Within PBE, rock-salt lithium iodide (remark: doubtful: the result may owe much to the strain of another method's geometry) is found to have a conduction-band effective mass of 0.57 m_e.

In3GaP4 in P-43m, No. 215 was studied in LDA, where its conduction-band effective mass equals 0.06 m_e.

Within TASK, beryllium telluride (BeTe) in F-43m, No. 216 is found to have a conduction-band effective mass of 0.34 m_e.

Within r2SCAN+D4, periclase (magnesium oxide) (pressurized to 1.5 GPa) is found to have a conduction-band effective mass of 0.37 m_e.

Within PBEsol, hexagonal zinc telluride in P63mc, No. 186 (pressurized to 1.5 GPa) is found to have a conduction-band effective mass of 0.09 m_e. Measurements on ZnTe (F-43m) at ambient pressure find an electron mass of 0.13 m_e.

Within r²SCAN, InAl2PAs2 in I-4m2, No. 119 (+0.75% equibiaxial strain in (001)) is found to have a conduction-band effective mass of 0.15 m_e.

alpha-lithium oxide (-1% equibiaxial strain in (001)) was studied in PBE (remark: doubtful), where its conduction-band effective mass equals 0.56 m_e.

chalcopyrite-type LiPN2 was studied in PBEsol, where its conduction-band effective mass equals 0.44 m_e.